Simulation summary

Within PET-OMAD-S (machine-learned potential), tetragonal Pb₂TaSnO₆ (space group #123) is found to have an average volume per atom of 14 Å³/atom.
Mn3Co2Ni (space group P4/mmm) (+1.6% biaxial strain in the (001) plane) was studied in MEAM (force field), where its average volume per atom equals 12 Å³/atom.
Within EAM (force field), Ag3CuAl8 (space group C222) (+0.8% biaxial strain in the (001) plane) is found to have an average volume per atom of 18 Å³/atom.
orthorhombic BaCoSO (space group #63) (spins alternating (001) planes) was studied in PBEsol, where its average volume per atom equals 18 Å³/atom.
Within PBEsol, hexagonal Co2Ge (space group P63/mmc) is found to have an average volume per atom of 11 Å³/atom.
Within r2SCAN+D3(BJ), WMoSe2Te2 (space group P-6m2) is found to have an average volume per atom of 23 Å³/atom.
Within PBE, Sr2PbMgNb2O9 (space group P-3m1) (at 20 GPa) is found to have an average volume per atom of 12 Å³/atom.
Within Stillinger-Weber (force field), trigonal ordered Hg₀.₅Zn₀.₅Se₀.₂₅S₀.₂₅Te₀.₅ (space group #156) (-3% uniaxial strain along [0001]) is found to have an average volume per atom of 27 Å³/atom.
When unstrained GaN (P63mc) is measured, the volume is 11.52 Å³/atom (diffraction). Within GFN1-xTB (tight binding), hexagonal GaN (+1% biaxial strain in the (0001) plane) is found to have an average volume per atom of 13 Å³/atom.
trigonal RuCo₂Si₆ (space group #164) was studied in SevenNet-l3i5 (machine-learned potential), where its average volume per atom equals 13 Å³/atom.
Within r²SCAN, hexagonal ordered Na₀.₅Li₀.₅Se (space group #194) is found to have an average volume per atom of 22 Å³/atom.
Experimentally, PbZrO3 (Pbam) has a volume of 14.27 Å³/atom (100 K, diffraction). cubic PbZrO₃ was studied in SevenNet-0 (machine-learned potential), where its average volume per atom equals 15 Å³/atom.
When unstrained Ag (P63/mmc) is measured, the volume is 17.81 Å³/atom (diffraction). hcp Ag (space group P63/mmc) (-0.75% biaxial strain in the (0001) plane) was studied in PBE, where its average volume per atom equals 18 Å³/atom.
rhombohedral Ti₃Nb₂N₅ (space group #166) (at 12 GPa) was studied in LDA, where its average volume per atom equals 9 Å³/atom.
Within PBE, Hf3ZrO8 (space group P-4m2) is found to have an average volume per atom of 11 Å³/atom.
orthorhombic ordered Ga₀.₈Al₀.₂P (space group #44) was studied in PET-OMat-S (machine-learned potential), where its average volume per atom equals 21 Å³/atom.
Experiment gives unstrained NaSnN (P63mc) a volume of 17.44 Å³/atom (220 K, diffraction). hexagonal NaSnN (space group #186) (-2% uniaxial strain along [0001]) was studied in revPBE, where its average volume per atom equals 18 Å³/atom.
As measured, InCl (P213) has a volume of 29.56 Å³/atom (diffraction). Within LDA+SOC, orthorhombic InCl (space group #63) is found to have an average volume per atom of 26 Å³/atom.
tetragonal YMn₂Ge₂C (space group #123) (spins ferromagnetic) was studied in PBE, where its average volume per atom equals 14 Å³/atom.
Experiment gives Na3AgS2 (Ibam) a volume of 23.06 Å³/atom (diffraction). Within SevenNet-l3i5 (machine-learned potential), orthorhombic Na₃AgS₂ (space group #72) is found to have an average volume per atom of 24 Å³/atom.
tetragonal FeCo₂ (space group #139) was studied in PBE, where its average volume per atom equals 11 Å³/atom.
In experiments on unstrained GaSe (P63/mmc), the volume is 24.24 Å³/atom (diffraction). tetragonal GaSe (space group #140) (+2.4% uniaxial strain along [110]) was studied in r²SCAN, where its average volume per atom equals 24 Å³/atom.
Within LDA, RbNaPb2Cl6 (space group P4/mmm) is found to have an average volume per atom of 33 Å³/atom.
Within LDA, GeAs2S2Te2 (space group Imm2) is found to have an average volume per atom of 24 Å³/atom.